First-principles data

r²SCAN run on Hf2Zr2N3 (C2/m) finished: volume per atom = 13.5 A^3/atom
HSEsol run on BaMg8Hg16Cd7S32 (I-42m) finished: heat of formation = -0.74 eV per atom
r2SCAN+rVV10 run on K2MoF5 (C2/c) finished: magnetization M = 0.00 μB per atom
r²SCAN run on Gd3LuMo6O24 (P1) (remark: the magnetic order is undecided) finished: magnetization M = 0.62 μB per atom
r²SCAN run on Ba3Pb2(BO3)3Br (C2221), (110) surface finished: surface formation energy = 0.56 J m⁻²
r²SCAN run on CsCl-type YRh, Tl as a dilute alloying solute finished: E_sol(Tl_Y) = 0.17 eV, ΔH_sol(Tl on Y site) at saturation = 0.31 eV, ΔV per Tl-for-Y substitution = -6.5 Å3, binding energy between a vacancy and substitutional thallium on the yttrium site = 0.24 eV
r2SCAN+rVV10 run on GdPdZn (P-62m) (remark: the magnetic order is undecided) finished: largest atom-resolved magnetic moment = 7.11 μB, μ0M = 0.00 T, absolute spin polarisation at the Fermi level = 0.00 %, magnetic energy difference ΔE = E_other − EFM (lowest-energy other order) = -2 meV per magnetic atom
r²SCAN run on RuNbO4 (Cmmm) (remark: the magnetic order is undecided) finished: magnetization M = 0.20 μB per atom
LDA run on Ga3AlN4 (Pm) finished: heat of formation = -1.00 eV per atom
r²SCAN run on Hg15Cd16IrO16Se16 (P1) finished: incompressibility = 58 GPa
r²SCAN run on CaPtAl (Pnma) finished: modulus of rigidity (G) = 34 GPa, elastic modulus = 91 GPa
r²SCAN run on NaMgAs (P4/nmm) finished: volume per atom = 22.7 A^3/atom; vs observed: volume = 23.18 Å³/atom (diffraction)